Calculated properties

- SrMgPd5P2 in P4/mmm: GGA-PBEsol N(E) within ~0.4 eV of EF 0.341 states/eV per atom
- TaRuCo₂ in I4/mmm, #139, neutral vacant Ru site (Va_{Ru}), 32-atom cell, from the pure elements: GGA-PBEsol defect formation energy 2.2 eV
- trigonal selenium, Ag substitutional (Ag_{Se}), 5.56% Ag: HSE06+D3(BJ) calculated largest gap near EF 0.628 eV [observed: undoped Se (hexagonal selenium, P3121): band gap = 1.8 eV (quoted experimental value)]
- Sc₂Ge₃S₃Te₃ in R3m, #160, P-for-S substitution (P_{S}) (site 3 of 3), 16.7% P: r2SCAN+rVV10 N(E) within ~0.4 eV of EF 0.262 states/eV per atom
- diplatinum silicide in I4/mmm, #139: r2SCAN+rVV10 N(E) within ~0.4 eV of EF 0.264 states/eV per atom
- SrYAuS₃ in P2₁/m, #11: SOGGA11 average volume per atom 24 Å³ per atom
- 3R-niobium disulfide in R3m, #160: rev-vdW-DF2 average volume per atom 19 Å³ per atom
- Sc₄Rh₇Ge₆ in Im3̄m, #229, Al-for-Ge substitution (Al_{Ge}), 1 in 12: r²SCAN cell parameter a 8.126 angstrom, doped-site bond distance d_avg, averaged over the 5 nearest neighbours 2.550 angstrom, lattice volume change on a per-atom basis 0.132 %
- ZrTi₂Se₆ in C2/m, #12, two-dimensional structure, 1 layer: rVV10 ΔEf -1.0 eV atom⁻¹
- Mn2Fe7Co in P1: BEEF-vdW (remark: doubtful: it includes the strain energy of another functional's geometry) ΔEf 0.1 eV atom⁻¹
- PdAu₃In in Cmcm, #63, (110) facet, 8.0 Å film: r2SCAN+SOC N(E) within ~0.2 eV of EF 0.360 states/eV per atom
- ZnSnO3 in R3m: optPBE-vdW average volume per atom 13 Å³ per atom
- GaBN₂ in P3m1, #156, (112̄0) facet, 5.7 Å film: AM05 (remark: doubtful: it includes the strain energy of another functional's geometry) surface formation energy 0.5 J/m²
- Co₃Pd₃Ni in R3m, #160, (112̄0) facet, 3.9 Å film: GGA-PBEsol surface formation energy 2.2 J/m²
- Cu₂RhSe₄ in P2/m, #10, neutral N at an interstitial site (Nᵢ), 28-atom cell: LDA N(E) within ~0.4 eV of EF 0.382 states/eV per atom
- SbVO₄ in P2₁/c, #14: WC (remark: not the ground state; doubtful: it includes the strain energy of another functional's geometry) ΔEf -1.8 eV atom⁻¹